DFT results

orthorhombic ordered Ge0.5Sn0.5O2 (space group Cmmm) was studied in r2SCAN, where its lattice constant a equals 6.437 Å, its lattice constant b equals 6.551 Å and its lattice constant c equals 3.050 Å.
vacancy-ordered double perovskite cesium chlorostannate (space group Fm-3m) was studied in PBE, where its lattice constant a equals 10.73 Å. Measurements on Cs2SnCl6 (Fm-3m) find a = 10.392 Å (synchrotron powder X-ray diffraction).
Within r2SCAN, Li_Mg (site 4 of 5) in orthorhombic Mg5ZnO6 (space group Amm2) (5% Li-doped) is found to have a lattice constant a of 4.188 Å, a lattice constant b of 3.484 Å, a lattice constant c of 18.07 Å, a mean distance from the doped site to its 5 nearest neighbours of 2.095 Å and a change in volume per atom of -0.589 %.
rock-salt rubidium bromide was studied in PBEsol, where its lattice constant a equals 6.848 Å, its density equals 3.421 g/cm³, its mean distance to the nearest neighbour equals 3.424 Å and its shortest distance between two atoms equals 3.424 Å. In experiments on RbBr (Fm-3m), a = 6.85 Å (rock-salt, 298 K) and the density is 3.35 g/cm³ (single crystal, 300 K).
Within PBEsol, Cu_Pt in tetragonal Li2PtH4 (space group I4/mmm) (substitution level 1/4) is found to have a lattice constant a of 4.719 Å, a lattice constant c of 5.651 Å, a mean distance from the doped site to its 4 nearest neighbours of 1.559 Å and a change in volume per atom of -2.780 %.
Within PBE, trigonal YScGaN3 (space group P3m1) is found to have a lattice constant a of 3.268 Å and a lattice constant c of 7.777 Å.
Within PBE, Sr_Na in C15 NaPt2 (space group Fd-3m) (substitution level 1/8) is found to have a lattice constant a of 7.616 Å, a mean distance from the doped site to its 16 nearest neighbours of 3.228 Å and a change in volume per atom of 1.621 %.
Within PBEsol, MgGeO3 (space group Cm) is found to have a lattice constant a of 12.45 Å, a lattice constant b of 2.982 Å, a lattice constant c of 6.044 Å, a density of 4.424 g/cm³, a mean distance to the nearest neighbour of 1.839 Å and a β of the conventional cell of 104.1 °. When MgGeO3 (ilmenite, R-3) is measured, the density is 4.97 g/cm³.
Si_Ga (site 4 of 4) in trigonal ordered GaTe0.25Se0.75 (space group P3m1) (25% Si-doped) was studied in PBE+D3(BJ), where its lattice constant a equals 3.900 Å, its lattice constant c equals 15.70 Å, its mean distance from the doped site to its 4 nearest neighbours equals 2.424 Å and its change in volume per atom equals -0.373 %.
Within r2SCAN, trigonal TaNbN (space group P31m) is found to have a lattice constant a of 5.298 Å and a lattice constant c of 4.959 Å.
Ge_Al (site 3 of 6) in trigonal ordered AlP0.5As0.5 (space group P3m1) (substitution level 1/24) was studied in r2SCAN, where its lattice constant a equals 3.941 Å, its lattice constant c equals 19.42 Å, its mean distance from the doped site to its 4 nearest neighbours equals 2.476 Å and its change in volume per atom equals 0.288 %.
Within PBE+D3(BJ), trigonal BiSb5Te6 (space group P3m1) is found to have a lattice constant a of 4.316 Å and a lattice constant c of 23.35 Å.
Within PBEsol, Nb_Ta in M'-yttrium orthotantalate (space group P2/c) (substitution level 1/4) is found to have a lattice constant a of 5.102 Å, a lattice constant b of 5.414 Å, a lattice constant c of 5.285 Å, a mean distance from the doped site to its 6 nearest neighbours of 2.021 Å and a change in volume per atom of -0.195 %.
orthorhombic Ag5PdSn2 (space group Pmm2) was studied in PBEsol, where its lattice constant a equals 4.695 Å, its lattice constant b equals 5.797 Å, its lattice constant c equals 5.187 Å, its density equals 10.39 g/cm³, its mean distance to the nearest neighbour equals 2.848 Å and its mean distance from Pd to its 12 nearest neighbours equals 2.915 Å.
AlSb (space group F-43m) was studied in PBE, where its lattice constant a equals 6.218 Å, its density equals 4.109 g/cm³, its mean distance to the nearest neighbour equals 2.693 Å and its shortest distance between two atoms equals 2.693 Å. In the lab, AlSb (F-43m) shows a = 6.136 Å (zincblende, 298 K) and a density of 4.26 g/cm³ (300 K).
Within PBE, a sheet of MoSSe is found to have a lattice constant a of 3.249 Å and a height between the outermost atoms of 3.232 Å.
Within PBE, Li substituting for Mg in MgO (space group F-43m) (1 in 16) is found to have a lattice constant a of 4.607 Å, a mean distance from the doped site to its 4 nearest neighbours of 2.044 Å and a change in volume per atom of -0.001 %.
Se_Te in hexagonal Mo3TlTe3 (space group P63/m) (16.7% Se-doped) was studied in PBE, where its lattice constant a equals 9.669 Å, its lattice constant c equals 4.592 Å, its mean distance from the doped site to its 4 nearest neighbours equals 2.675 Å and its change in volume per atom equals -1.603 %.
Fe (space group I4/mmm) was studied in PBE, where its lattice constant a equals 2.416 Å and its lattice constant c equals 3.683 Å.
Within r2SCAN, Zn_Cr in rhombohedral chromic fluoride (CrF3) (space group R-3c) (substitution level 1/8) is found to have a lattice constant a of 4.897 Å, a lattice constant c of 13.31 Å, a mean distance from the doped site to its 6 nearest neighbours of 1.998 Å and a change in volume per atom of 0.192 %.
Within PBEsol, Ge_Si (site 1 of 2) in palladosilicide (dipalladium silicide) (11.1% Ge-doped) is found to have a lattice constant a of 6.479 Å, a lattice constant c of 3.456 Å, a mean distance from the doped site to its 9 nearest neighbours of 2.614 Å and a change in volume per atom of 0.677 %.
Hf_Ta (site 3 of 3) in orthorhombic Ta6NbC7 (space group Immm) (8.33% Hf-doped) was studied in r2SCAN, where its lattice constant a equals 3.167 Å, its lattice constant b equals 4.473 Å, its lattice constant c equals 22.16 Å, its mean distance from the doped site to its 6 nearest neighbours equals 2.265 Å and its change in volume per atom equals 0.760 %.
monoclinic ordered Hf0.5Ti0.5Si (space group P21/m) was studied in LDA, where its lattice constant a equals 5.067 Å, its lattice constant b equals 3.660 Å, its lattice constant c equals 6.631 Å, its density equals 7.631 g/cm³, its mean distance to the nearest neighbour equals 2.501 Å and its β of the conventional cell equals 91.04 °.
P substituting for N (next to 3 Ta and 3 W) in TaW2CN2 (space group Cm) (25% P) was studied in PBE, where its lattice constant a equals 7.844 Å, its lattice constant b equals 3.003 Å, its lattice constant c equals 5.944 Å, its mean distance from the doped site to its 6 nearest neighbours equals 2.348 Å and its change in volume per atom equals 7.734 %.